First-principles data

PuTiO5 in C2/m | r2SCAN+U | theoretical E_g (direct) 1.45 eV | theoretical fundamental gap including spin–orbit effects 1.39 eV
AgNiAuF6 in P-31c, No. 163 | r2SCAN+U | theoretical E_g (direct) 0.63 eV | theoretical fundamental gap including spin–orbit effects 0.57 eV
La2Mn2O7 in Fd-3m, No. 227 | HSE | theoretical E_g (direct) 2.04 eV
LiYZnP2 in P3m1, No. 156 | HSE | theoretical E_g (direct) 2.17 eV | theoretical fundamental gap including spin–orbit effects 1.04 eV
CrV2O6 in P-1, No. 2 | HSE | theoretical E_g (direct) 2.84 eV
potassium hexafluoronickelate in Fm-3m, No. 225 | HSE | theoretical E_g (direct) 4.61 eV | theoretical fundamental gap including spin–orbit effects 4.54 eV
Ag3FeCl2F6 in C2/m, No. 12 | HSE | theoretical E_g (direct) 0.69 eV
cobalt(III) fluoride in C2/m, No. 12 | HSE | theoretical E_g (direct) 4.23 eV
C20H12Cl4N2O2 in P-1 | HSE | theoretical E_g (direct) 4.22 eV | theoretical fundamental gap including spin–orbit effects 4.22 eV
SrSbO2I in Cmcm, No. 63 | r²SCAN | theoretical E_g (direct) 3.35 eV | theoretical fundamental gap including spin–orbit effects 3.02 eV
C14H8Cu2N14 in P21/c | HSE | theoretical E_g (direct) 3.51 eV
auric oxide in Fdd2, No. 43 | HSE | theoretical E_g (direct) 2.81 eV | theoretical fundamental gap including spin–orbit effects 2.51 eV | theoretical SOC-corrected minimum direct gap 2.74 eV
Nd2MoO4(SeO3)2 in P-1 | HSE (remark: 4f levels left out) | theoretical E_g (direct) 4.56 eV
K2LiBP2O8 in P2_1/c, No. 14 | HSE | theoretical E_g (direct) 7.37 eV | theoretical fundamental gap including spin–orbit effects 7.35 eV
CaSc2S4 in Fd-3m, No. 227 | HSE | theoretical E_g (direct) 3.06 eV | theoretical fundamental gap including spin–orbit effects 3.04 eV
CrGeIrO6 in P4_2nm, No. 102 | HSE | theoretical E_g (direct) 0.94 eV
TlYCrBr6 in C2, No. 5 | HSE | theoretical E_g (direct) 2.91 eV | theoretical fundamental gap including spin–orbit effects 2.87 eV
PaPuO4 in I4_1/amd, No. 141 | HSE | theoretical E_g (direct) 1.64 eV
KPd2(PO4)3 in R-3, No. 148 | HSE | theoretical E_g (direct) 2.92 eV | theoretical fundamental gap including spin–orbit effects 2.89 eV
La2ZnTiO6 in P21/c | HSE | theoretical E_g (direct) 4.69 eV | theoretical fundamental gap including spin–orbit effects 4.69 eV [observed: band gap 3.9 eV (powder, diffuse reflectance)]
CrTi2V3(PO4)6 in P1, No. 1 | HSE | theoretical E_g (direct) 2.92 eV
Rb3Np3TiS8 in R-3m, No. 166 | HSE | theoretical E_g (direct) 0.42 eV
SrGdCuTe3 in Cmcm | r2SCAN+rVV10 | theoretical E_g (direct) 1.12 eV | theoretical fundamental gap including spin–orbit effects 0.63 eV
Ag2SiTe3 in Cmc2_1, No. 36 | HSE | theoretical E_g (direct) 1.35 eV | theoretical fundamental gap including spin–orbit effects 1.13 eV | theoretical SOC-corrected minimum direct gap 1.13 eV
C6N2Se2S2Cl2 in P2_1/c, No. 14 | HSE | theoretical E_g (direct) 1.19 eV | theoretical fundamental gap including spin–orbit effects 1.07 eV
ZnSc2VO6 in P1, No. 1 | r2SCAN+U | theoretical E_g (direct) 1.35 eV
Cs2ZrI4Cl2 in C2/m, No. 12 | HSE | theoretical E_g (direct) 2.94 eV | theoretical fundamental gap including spin–orbit effects 2.74 eV | theoretical SOC-corrected minimum direct gap 2.75 eV
C32H16I2N8Sn in P-1, No. 2 | r2SCAN+rVV10 | theoretical E_g (direct) 1.17 eV | theoretical fundamental gap including spin–orbit effects 1.17 eV
Ba4YNp3O12 in C2/m | HSE | theoretical E_g (direct) 2.46 eV
C20H14Br2 in P2_1/c, No. 14 | HSE | theoretical E_g (direct) 3.12 eV | theoretical fundamental gap including spin–orbit effects 3.11 eV
Ba2YO3Br in P4/nmm, No. 129 | r²SCAN | theoretical E_g (direct) 3.94 eV
Sr2FeWO6 in P-1 | HSE | theoretical E_g (direct) 2.13 eV | theoretical fundamental gap including spin–orbit effects 2.02 eV